Simulation summary

When La5YO9 (P31m) is calculated with DFT (r2SCAN) (remark: without LO-TO splitting), the maximum zone-center phonon frequency (no LO-TO splitting) is 524 cm^-1.
We ran DFT (r2SCAN) on ZrAgGa2 (P4/mmm) ((001) biaxial strain, ε = +1.5%) (remark: without LO-TO splitting) and found that its maximum zone-center phonon frequency (no LO-TO splitting) is 216 cm^-1.
When LaPdSn (P-62m) (+1.5% [11-20] uniaxial strain) is calculated with DFT-PBEsol (remark: without LO-TO splitting), the maximum zone-center phonon frequency (no LO-TO splitting) is 173 cm^-1.
When TiSn3Se8 (P2/m) is calculated with r²SCAN+D3(BJ) (remark: without LO-TO splitting), the maximum zone-center phonon frequency (no LO-TO splitting) is 276 cm^-1.
When Ba4Si3O10 (I4/mmm) is calculated with MACE-MPA-0 (machine-learned potential) (remark: without LO-TO splitting), the maximum zone-center phonon frequency (no LO-TO splitting) is 663 cm^-1.
We ran CHGNet 0.3.0 (machine-learned potential) on WMoSn (I4/mmm) ((001) biaxial strain, ε∥ = +1%, ε⊥ = 0) (remark: doubtful: it relaxed to a cell whose proportions differ from the given one's by over 8%; without LO-TO splitting) and found that its maximum zone-center phonon frequency (no LO-TO splitting) is 177 cm^-1.
We ran DFT (r2SCAN) on B7NAs6 (R3) (remark: without LO-TO splitting) and found that its maximum zone-center phonon frequency (no LO-TO splitting) is 799 cm^-1.
We ran DFT-PBEsol on Mg4CuGa (I422) (+1.5% biaxial strain in the (100) plane) (remark: without LO-TO splitting) and found that its maximum zone-center phonon frequency (no LO-TO splitting) is 269 cm^-1.
When NbF4 (niobium tetrafluoride) (I4/mmm) is calculated with rVV10 (remark: without LO-TO splitting), the maximum zone-center phonon frequency (no LO-TO splitting) is 592 cm^-1.
When LaAgTe (P4/nmm) (+0.75% uniaxial strain along [100]) is calculated with DFT (r2SCAN) (remark: without LO-TO splitting), the maximum zone-center phonon frequency (no LO-TO splitting) is 138 cm^-1.
When PbSi4C (Imm2) (-2.4% [010] uniaxial strain) is calculated with PET-OMat-S (machine-learned potential) (remark: without LO-TO splitting), the maximum zone-center phonon frequency (no LO-TO splitting) is 558 cm^-1.
When SrCa2Ga (P4/mmm) is calculated with hybrid DFT (HSE06) (remark: without LO-TO splitting), the maximum zone-center phonon frequency (no LO-TO splitting) is 168 cm^-1.
We ran DFT-PBEsol on HgSbO2I (P2_1/m) (remark: without LO-TO splitting) and found that its maximum zone-center phonon frequency (no LO-TO splitting) is 553 cm^-1.
When Zr2IrPtCu2Al2 (P-4m2) is calculated with PET-MAD-S 1.6 (machine-learned potential) (remark: without LO-TO splitting), the maximum zone-center phonon frequency (no LO-TO splitting) is 292 cm^-1.
We ran MACE-MPA-0+D3(BJ) (machine-learned potential) on MgSeO4 (magnesium selenate) (I-4) (remark: without LO-TO splitting) and found that its maximum zone-center phonon frequency (no LO-TO splitting) is 843 cm^-1.
When Y2AgSi (Fm-3m) is calculated with PET-OMAD-S (machine-learned potential) (remark: without LO-TO splitting), the maximum zone-center phonon frequency (no LO-TO splitting) is 229 cm^-1.
We ran vdW-DF3-opt2 on SrLi2S2 (P-3m1) (remark: without LO-TO splitting) and found that its maximum zone-center phonon frequency (no LO-TO splitting) is 392 cm^-1.
We ran DFT-PBEsol on Mg3AlGaO6 (R3m) (remark: without LO-TO splitting) and found that its maximum zone-center phonon frequency (no LO-TO splitting) is 695 cm^-1.
We ran DFT-PBEsol on C49 hafnium disilicide (remark: without LO-TO splitting) and found that its maximum zone-center phonon frequency (no LO-TO splitting) is 446 cm^-1.
We ran EAM (force field) on TiAl3-type TaPd3 (remark: without LO-TO splitting) and found that its maximum zone-center phonon frequency (no LO-TO splitting) is 188 cm^-1.
When YCo2B2 (Fddd) is calculated with SevenNet-l3i5 (machine-learned potential) (remark: without LO-TO splitting), the maximum zone-center phonon frequency (no LO-TO splitting) is 692 cm^-1.
We ran DFT (r2SCAN) on AgAl4 (R-3m) (-1% [11-20] uniaxial strain) (remark: without LO-TO splitting) and found that its maximum zone-center phonon frequency (no LO-TO splitting) is 338 cm^-1.
When HgMgS2 (P3m1) is calculated with DFT-PBEsol (remark: without LO-TO splitting), the maximum zone-center phonon frequency (no LO-TO splitting) is 329 cm^-1.
When Fe2Co (Cmmm) is calculated with DFT-PBEsol (remark: without LO-TO splitting), the maximum zone-center phonon frequency (no LO-TO splitting) is 320 cm^-1.
When AgCuCdSiS4 (I-4) is calculated with DFT-PBEsol (remark: without LO-TO splitting), the maximum zone-center phonon frequency (no LO-TO splitting) is 492 cm^-1.
When ZnTe (F-43m) (at 6 GPa) is calculated with DFT (r2SCAN) (remark: without LO-TO splitting), the maximum zone-center phonon frequency (no LO-TO splitting) is 207 cm^-1. In the lab, ZnTe (zinc blende, F-43m) at ambient pressure shows a highest zone-centre phonon of 177 cm⁻¹ (single crystal, 300 K, off-resonance Raman).
We ran PET-OMAD-S (machine-learned potential) on Cr3Si (trichromium silicide) (Pm-3n) ((111) biaxial strain, ε∥ = -3%, ε⊥ = 0) (remark: without LO-TO splitting) and found that its maximum zone-center phonon frequency (no LO-TO splitting) is 512 cm^-1.
When Hf2Si (I4/mcm) (+2% uniaxial strain along [110], other dimensions held) is calculated with hybrid DFT (HSE06) (remark: without LO-TO splitting), the maximum zone-center phonon frequency (no LO-TO splitting) is 339 cm^-1.
When Sn3NO4F3 (R3) (external pressure of 2.5 GPa) is calculated with DFT (r2SCAN) (remark: without LO-TO splitting), the maximum zone-center phonon frequency (no LO-TO splitting) is 1363 cm^-1.
When InGa2Al3Sb6 (P3m1) is calculated with DFT-PBEsol (remark: without LO-TO splitting), the maximum zone-center phonon frequency (no LO-TO splitting) is 321 cm^-1.
We ran DFT-PBEsol on CoAuAg2 (R3m) (remark: without LO-TO splitting) and found that its maximum zone-center phonon frequency (no LO-TO splitting) is 228 cm^-1.
When CdAlSiN3 (P2_1) ((100) biaxial strain, ε = -3%) is calculated with DFT-PBEsol (remark: without LO-TO splitting), the maximum zone-center phonon frequency (no LO-TO splitting) is 927 cm^-1.